half-Heusler ScPtSb (#216) | PBEsol (remark: without LO-TO splitting) | highest zone-center phonon frequency 228 cm⁻¹
hexagonal manganese bismuthide (MnBi) (#194), at 1.5 GPa | LDA | computed band gap 0.00 eV [lab value: MnBi (low-temperature phase, NiAs type, P63/mmc) at ambient pressure: band gap = 0 eV (metallic, no gap)]
trigonal ZrGeSi2O8 (#156) | PBEsol | computed band gap 4.10 eV
cubic Ag2O (Pn-3m) | HSE06 | computed band gap 1.09 eV [lab value: band gap = 1.34 eV (powder, UV-Vis diffuse reflectance)]
rhombohedral ordered AlAs0.5Sb0.5 (#160) | PBEsol | computed band gap 0.34 eV
monoclinic Y2Sc2AlInAs6 (#10) | MACE-MPA-0 (machine-learned potential) | formation energy -0.87 eV per atom
monoclinic Li5TaO5 (#12), ε = +1.6% along [100], all other strain components zero | PBE (remark: doubtful) | hole mass (harmonic mean over directions) 1.847 m_e
monoclinic Cd2Sc2InGaO8 (#12), under biaxial strain of -3% in the (010) plane, other dimensions fixed | PBE | mean electron effective mass 0.27 electron masses
wurtzite AlN (P63mc), -1.6% uniaxial strain along [0001] | r2SCAN | hole mass (harmonic mean over directions) 0.696 m_e | energy relative to the unstrained cell 2.937 meV/atom | uniaxial stress, positive in tension -5.346 GPa
cubic Ge2Ta2O7 (#227) | PBE (remark: doubtful) | mean electron effective mass 0.94 electron masses
Ru2FePb (Fm-3m) | r2SCAN | net magnetic moment 1.10 μB per atom
hexagonal InScO3 (#194) | SevenNet-0 (machine-learned potential) | formation energy -2.55 eV per atom
trigonal Hf3Nb3C4 (#156) | r2SCAN | lattice constant a 3.232 Å | lattice constant c 15.75 Å | density 10.05 g/cm³ | mean distance to the nearest neighbour 2.203 Å | shortest distance from C to its first shell of neighbours 2.146 Å | longest distance from C to its first shell of neighbours 2.338 Å
trigonal Ti3CN2 (#164), (0001)-plane biaxial strain: +1% | PBE (remark: without LO-TO splitting) | highest zone-center phonon frequency 630 cm⁻¹
monoclinic CoPdTe4 (#10), (001)-plane biaxial strain: -0.8% | LDA | density of states within about 0.2 eV of the Fermi level 0.409 states/eV per atom | energy relative to the unstrained cell 0.979 meV/atom | mean in-plane stress, positive in tension -0.907 GPa
monoclinic ordered Sn0.75Ge0.25O (#8), at 8 GPa | LDA | computed smallest direct gap 1.408 eV
AuInSn3 (Cc), +0.5% biaxial strain in the (100) plane | PBE | density of states within about 0.2 eV of the Fermi level 0.441 states/eV per atom | mean in-plane stress, positive in tension 0.181 GPa
GeBiSbSe4 (R3m) | optB88-vdW | volume 26.8 Å³ per atom
tetragonal MgFe2F8 (#97) | PBE+U | largest spin moment on one atom 4.420 μB
BeCo2O3 (Imm2) | PBE (remark: not the ground state) | density 4.973 g/cm³ | mean distance to the nearest neighbour 1.749 Å | lattice constant a 2.851 Å | lattice constant b 9.165 Å | lattice constant c 4.469 Å | mean distance from the Co site to its 4 nearest neighbours 1.963 Å
orthorhombic MnNiF4 (#65), under biaxial strain of +2% in the (001) plane, other dimensions fixed | PBEsol | net magnetic moment 0.50 μB per atom
cubic CsSnBr3 (Pm-3m) | LDA | shear modulus (Hill average) 10.67 GPa | Young's modulus (Hill average) 28.07 GPa | elastic constant C11 61.32 GPa | elastic constant C12 7.26 GPa | elastic constant C44 5.06 GPa
Al5PAs4 (R3m) | SevenNet-0+D3(BJ) (machine-learned potential) (remark: without LO-TO splitting) | highest zone-center phonon frequency 417 cm⁻¹
cubic CrIn2O4 (#227) | r2SCAN (remark: not the ground state; doubtful) | density of states within about 0.4 eV of the Fermi level 0.459 states/eV per atom